Calculations on IrRuPt8Ni2Si8 [Pm, no. 6] with DFT-PBEsol yield a volume of 14 Å³ per atom.
Calculations on Hf3Ir3Co3AlIn2 [Imm2, no. 44] with HISS yield a volume of 16 Å³ per atom.
With DFT-r2SCAN, we obtain for Mn2SiGe3 [Amm2] (remark: not the ground state; doubtful: the cell isn't fully relaxed) a volume of 13 Å³ per atom.
Calculations on lutetium aluminum nitride (Lu3AlN) [Pm-3m, no. 221] with DFT-r2SCAN yield a volume of 20 Å³ per atom.
In the lab, Ge (Fd-3m) shows a volume of 22.64 Å³/atom (298 K, diffraction). Calculations on Ge [I4/mmm] with Tersoff (force field) yield a volume of 24 Å³ per atom.
With DFT-HSE06, we obtain for Ca3HfTi2Ir3Ga3 [Imm2] a volume of 17 Å³ per atom.
With DFT-PBEsol, we obtain for RbCdBiBrCl5 [P1, no. 1] a volume of 33 Å³ per atom.
Calculations on Pt3TiTeSe7 [Cm] with r2SCAN+D3(BJ) yield a volume of 23 Å³ per atom.
With PET-OMAD-S (machine-learned potential), we obtain for GeSi5 [Pmn21] a volume of 20 Å³ per atom.
With DFT-HSE06, we obtain for Cs2CaMgBi2 [P-4m2] a volume of 42 Å³ per atom.
Calculations on scandium tungsten nitride (ScWN3) [P21/m, no. 11] with DFT-HSE06 yield a volume of 14 Å³ per atom.
With PET-OMAD-S (machine-learned potential), we obtain for Nb5C2 [C2/c] a volume of 15 Å³ per atom.
Measurements on K3Ag3As2 (R-3m) find a volume of 27.64 Å³/atom (diffraction). Calculations on potassium silver arsenide (K3Ag3As2) [R-3m, no. 166] with DFT-PBEsol (remark: doubtful: two programs disagree under PBEsol) yield a volume of 27 Å³ per atom.
With DFT-r2SCAN, we obtain for Sr2CdGe2OS6 [P-421m] a volume of 24 Å³ per atom.
Calculations on CuAlSSe [Cc] with PET-OMat-S (machine-learned potential) yield a volume of 20 Å³ per atom.
With DFT-r2SCAN, we obtain for Mg3TiRh4 [R-3m] a volume of 15 Å³ per atom.
Calculations on the Nb-Fe compound NbFe [Pm-3m, no. 221] with SevenNet-l3i5 (machine-learned potential) yield a volume of 14 Å³ per atom.
With PET-MAD-S 1.6 (machine-learned potential), we obtain for the Ba-Au-Sn compound BaAuSn [Cmcm, no. 63] a volume of 32 Å³ per atom.
When GaN (P63mc) is measured, the volume is 11.52 Å³/atom (diffraction). Calculations on gallium nitride (GaN) [P-6m2, no. 187] with rev-vdW-DF2 yield a volume of 14 Å³ per atom.
With MACE-MPA-0 (machine-learned potential), we obtain for Hf3TiPd2 [P4mm] a volume of 19 Å³ per atom.
Measurements on GeP (C2/m) find a volume of 20.75 Å³/atom (90 K, diffraction). Calculations on GeP [R3m] with r2SCAN+D3(BJ) yield a volume of 22 Å³ per atom.
With BEEF-vdW, we obtain for Ga2Te2S3 [C2/m] a volume of 29 Å³ per atom.
With DFT-PBEsol, we obtain for La2NSeF [C2/m, no. 12] a volume of 21 Å³ per atom.
Calculations on the Ti-V compound TiV3 [Cmcm, no. 63] with MEAM (force field) (remark: doubtful: it relaxed to a cell whose proportions differ from the given one's by over 8%) yield a volume of 15 Å³ per atom.